DD-r²SCANH run on NaAu3ZrTe4 [P-42m], -3.6% (100) biaxial strain finished: calculated energy gap = 1.5 eV
DFT-PBEsol run on Bi3SbO2S4 [Cm], at 3 gigapascals finished: calculated energy gap = 0.9 eV
EV93 run on C4H5N3O2 [P1] finished: calculated energy gap = 2.5 eV
DD-RSH-CAM run on Kr [Fm-3m], +3% (111) biaxial strain, out-of-plane dimension fixed finished: calculated energy gap = 12.6 eV [measured: unstrained Kr (solid, Fm-3m): band gap = 11.61 eV]
mTASK run on MnOsSi2 [P21], at 6 GPa finished: calculated energy gap = 0.0 eV
HSE06+D3(BJ) run on HfVBr6 [P-31m], moments aligned ↑↑↓ finished: calculated energy gap = 2.4 eV
MS0 run on Hg3STe2 [C2], ordered, space group C2, 48% unlike pairs finished: calculated energy gap = 1.4 eV
r²SCAN+D4 run on BaP2O4H4 [Ccce], uniaxial strain ∥ [001]: +1% finished: calculated energy gap = 5.5 eV
DFT-r2SCAN run on SrCl2 [P63/mmc] finished: calculated energy gap = 4.3 eV [measured: SrCl2 (Fm-3m): band gap = 7.5 eV (Cl K and L2)]
PBEsol+D3 run on Pb2Zn2S3Se [R3m] finished: calculated energy gap = 0.0 eV
SCAN+rVV10 run on C2H6Hg [P21/c] finished: calculated energy gap = 4.3 eV
r²SCAN+SOC run on BaRh2Sn [P63/mmc] finished: calculated energy gap = 0.0 eV
DFT-HSE06 run on Rh8Li3ZnGe4 [I4/mmm] finished: calculated energy gap = 0.0 eV
DFT-HSE06 run on Lu3AlO6 [Cmc21], +1.2% (100) biaxial strain finished: calculated energy gap = 5.7 eV
DFT-r2SCAN run on CuPTe3 [P42/mnm], -2.25% biaxial strain in the (001) plane, other dimensions held finished: calculated energy gap = 0.0 eV
DFT-HSE06 run on In4Ga3N6Sb [R3m] finished: calculated energy gap = 0.0 eV
DFT-PBEsol run on LaAg4Al3 [R-3m], in the LaPd4Al3 lattice finished: calculated energy gap = 0.0 eV
DFT-HSE06 run on Ba2SrTi3O9 [Cm] finished: calculated energy gap = 3.5 eV
vdW-DF2 run on CrSi [P213], +3% biaxial strain in the (111) plane finished: calculated energy gap = 0.0 eV [measured: unstrained CrSi (P213): band gap = 0 eV (metallic, no gap)]
HSEsol run on YAu2Sn2 [P4/nmm], in the YCu2Sn2 lattice finished: calculated energy gap = 0.0 eV
DFT-HSE06 run on TaAgGa2 [P4/mmm], on the lattice of TaCuGa2 finished: calculated energy gap = 0.0 eV
DD-RSH-CAM run on Na2TlNbO4 [I-42m], +1% (110) biaxial strain finished: calculated energy gap = 5.7 eV
PBE0 run on Ag2HgSiS4 [Pmn21], -4.5% (001) biaxial strain, out-of-plane dimension fixed finished: calculated energy gap = 2.6 eV
DFT-HSE06 run on As4Te3 [R-3m], +1.6% (0001) biaxial strain finished: calculated energy gap = 0.0 eV
DFT-HSE06 run on Zr2Nb2CN [P3m1] finished: calculated energy gap = 0.0 eV
HISS run on Mn3FeB3C [Pm], +2.4% biaxial strain in the (001) plane, other dimensions held finished: calculated energy gap = 0.0 eV
DFT (LDA) run on SnS2 [Fd-3m], at 3 GPa finished: calculated energy gap = 0.9 eV [measured: SnS2 (P-3m1): band gap = 2.1 eV (n-type)]
DD-PBE0 run on C6H8N2O2 [P21/c] finished: calculated energy gap = 4.4 eV
r²SCAN+D3(BJ) run on C10H16N2S2 [P-1], at 1 gigapascals finished: calculated energy gap = 2.8 eV
DFT-HSE06 run on ordered HgS0.25Se0.5Te0.25 [R3m], -1.5% (10-10) biaxial strain finished: calculated energy gap = 0.0 eV
evGW@r²SCAN run on Sr2NaO2I [R-3m] finished: calculated energy gap = 3.8 eV
DFT (LDA) run on YNi2P2 [P4/nmm] finished: calculated energy gap = 0.0 eV